First-principles data

* inverse perovskite InNPr3: r2SCAN minimum site-exchange energy of two unlike atoms 5.10 eV
* Cd5SeS4 in R3m, (11-20) surface: r2SCAN+rVV10 surface formation energy 0.6 J m-2
* La3MgBi5 intermetallic in P6_3/mcm, (0001) face: r2SCAN+rVV10 surface formation energy 0.7 J m-2
* wurtsalt N2ZnZr in P3m1: r2SCAN magnetic moment per atom 0.0 μB per atom
* Ti4TaN4 in I4/m, interstitial As: r2SCAN binding energy of a single interstitial As atom -2.98 eV, relaxation volume Ω_rel of an interstitial arsenic atom 14.9 Å3, change in the cell's net magnetic moment due to a single arsenic interstitial 0.00 μ_B
* La4Ga2O9 in P21/c, neutral Ga vacancy, Ga-rich: r2SCAN E_form 7.7 eV
* AlCa2FO9Si2Ti in P1: a hybrid's calculation of manganese's light (HSE06 ΔSCF on r2SCAN+U's structure, scaled to measurement) E_em(Mn²⁺) 2.026 eV
* Cu2S3SiTeZn in Cm: HSE06+D3 calculated E_g^dir 2.06 eV, calculated band gap in the presence of spin-orbit coupling 1.98 eV, mass density 4.78 g/cm³, decomposition energy (negative if stable) 38 meV atom⁻¹
* Sc4SnN3 in P63/mmc, (0001) surface: r2SCAN (remark: on the Sc side of (0001), next to Sc) dissociative chemisorption energy of H2 with fragments on neighbouring sites at the r²SCAN level -2.46 eV
* Ga26N27Sb in Fm-3m: r2SCANh calculated energy gap 0.7 eV
* lithium yttrium sulfide Li3Y5S8 in R-3m: r2SCAN+rVV10 elongation ratio of the Wulff shape 1, Wulff shape flatness 1.039, area fraction of the dominant facet family in the Wulff shape 96 %, average surface energy of the equilibrium crystal shape 0.73 J m-2, E_form (5 nm NP) -2.055 eV atom⁻¹, equilibrium morphology sphericity 0.82
* VCoOs intermetallic in P6_3/mmc: r2SCAN mass density 13.49 g/cm³, decomposition energy (negative if stable) 54 meV atom⁻¹, E_coh per atom 6.01 eV atom⁻¹, electronic DOS g(E_F) 0.50 per eV per atom